{"compound": "C", "system": "sheet, -0.8% biaxial strain in its plane", "method": "SCC-DFTB+LJ (tight binding)", "remark": "without LO-TO splitting", "highest Γ-point phonon frequency [cm⁻¹]": 1837}
{"compound": "ordered Mo0.5W0.5O3", "space_group": "No. 123", "method": "DFT-LDA", "lowest Γ-point phonon frequency excluding acoustic modes (imaginary reported as negative) [cm⁻¹]": -627.2}
{"compound": "Cs2PtBr3F3", "space_group": "No. 42", "method": "r2SCAN meta-GGA", "D_calc [g/cc]": 4.782, "⟨dNN⟩ [angstrom]": 2.468, "cell length b [angstrom]": 10.68, "cell parameter along the c axis [angstrom]": 10.42, "average distance from the Br site to the atoms in its nearest-neighbour shell [angstrom]": 2.456}
{"compound": "Hf3SnO8", "space_group": "P-4m2", "method": "DFT-LDA", "cell volume per atom [Å³/atom]": 10.7}
{"compound": "ZrTi3Ge4Si4", "space_group": "C2", "system": "+1% uniaxial strain along [001], other dimensions held", "method": "r2SCAN meta-GGA", "⟨dNN⟩ [angstrom]": 2.598, "shortest center-to-vertex distance in the Ti coordination polyhedron [angstrom]": 2.609, "distance from Ti to its farthest first-shell neighbor [angstrom]": 3.347}
{"compound": "SiHfO4", "space_group": "No. 65", "method": "GGA-PBEsol", "static relative permittivity": 21.8, "expt.": "SiHfO4 (amorphous): static permittivity 11"}
{"compound": "LaScAl2O6", "space_group": "No. 44", "method": "r2SCAN+rVV10", "hole effective mass (harmonic mean over directions) [m_0]": 1.125}
{"compound": "Nb2O5", "space_group": "No. 65", "system": "+1.2% uniaxial strain along [100]", "method": "WC", "cell volume per atom [Å³/atom]": 13.9, "expt.": "unstrained Nb2O5 (C2/c): volume 11.91 Å³/atom (diffraction)"}
{"compound": "TaSi3C2Ge2", "space_group": "No. 156", "method": "GGA-PBEsol", "D(E) averaged from about 0.2 eV below to about 0.2 eV above EF [states/eV per atom]": 0.241}
{"compound": "SrCaRu2O6", "space_group": "No. 44", "system": "+0.75% uniaxial strain along [100]", "method": "r2SCAN meta-GGA", "magnetic moment [Bohr magnetons per atom]": 0.40}
{"compound": "ordered AlAs0.5Sb0.5", "space_group": "No. 160", "method": "r2SCAN meta-GGA", "hole effective mass (harmonic mean over directions) [m_0]": 0.226}
{"compound": "GaBP2", "space_group": "No. 156", "system": "-1% uniaxial strain along [0001]", "method": "PET-MAD-S 1.6 (machine-learned potential)", "remark": "without LO-TO splitting", "highest Γ-point phonon frequency [cm⁻¹]": 730}
{"compound": "NaGaSe2", "space_group": "No. 72", "system": "on the lattice of InGaSe2", "method": "GGA-PBEsol", "⟨dNN⟩ [angstrom]": 2.698, "average distance from the Na site to the atoms in its nearest-neighbour shell [angstrom]": 3.198}
{"compound": "ordered Sn0.5Si0.5O2", "space_group": "No. 141", "method": "HSE06@PBE", "computed bandgap energy [eV]": 4.16}
{"compound": "TaNbCo6", "space_group": "P4/mmm", "system": "+2.4% uniaxial strain along [001]", "method": "GGA-PBE", "D(E) averaged from about 0.2 eV below to about 0.2 eV above EF [states/eV per atom]": 1.064, "E_strain [meV/atom]": 5.585, "uniaxial stress (+ tensile, − compressive) [GPa]": 6.187}
{"compound": "Co2InSb", "space_group": "No. 4", "method": "BLYP", "remark": "doubtful: the average over energy may be far from the value at the Fermi level itself, and can even change the other way", "D(E) averaged from about 0.2 eV below to about 0.2 eV above EF [states/eV per atom]": 0.590}
{"compound": "YSc6InN8", "space_group": "No. 12", "system": "at 12 GPa", "method": "DFT-LDA", "remark": "doubtful: the gap is so narrow that the bands may be inverted", "hole effective mass (harmonic mean over directions) [m_0]": 0.374}
{"compound": "LiNb2O5", "space_group": "No. 65", "method": "r2SCAN meta-GGA", "a [angstrom]": 4.054, "cell length b [angstrom]": 12.28, "cell parameter along the c axis [angstrom]": 3.901, "D_calc [g/cc]": 4.664, "⟨dNN⟩ [angstrom]": 2.068, "shortest center-to-vertex distance in the Li coordination polyhedron [angstrom]": 2.770}
{"compound": "Ti2TaNbB8", "space_group": "No. 47", "system": "+3% biaxial strain in the (100) plane", "method": "GGA-PBEsol", "cell volume per atom [Å³/atom]": 9.1}
{"compound": "Sr3HfMn2O9", "space_group": "P4mm", "system": "-1.5% biaxial strain in the (001) plane", "method": "r2SCAN meta-GGA", "lattice strain perpendicular to the (001) planes [%]": 1.658}
{"compound": "NaInTe2", "space_group": "No. 140", "method": "MACE-MPA-0 (machine-learned potential)", "ΔEf [eV atom⁻¹]": -0.61}
{"compound": "ordered Hf0.5Zr0.5O2", "space_group": "No. 115", "system": "-0.8% uniaxial strain along [110]", "method": "MACE-MPA-0 (machine-learned potential)", "E_strain [meV/atom]": 0.973, "uniaxial stress (+ tensile, − compressive) [GPa]": -3.364}
{"compound": "Al2O3", "space_group": "No. 160", "system": "-0.75% uniaxial strain along [11-20]", "method": "r2SCAN meta-GGA", "computed direct gap Eg,dir [eV]": 4.824, "expt.": "unstrained Al2O3 (α (sapphire), R-3c): band gap 8.8 eV"}
{"compound": "NbNiCuAl", "space_group": "No. 99", "method": "LAK", "remark": "doubtful: it includes the strain energy of another functional's geometry", "ΔEf [eV atom⁻¹]": -0.23}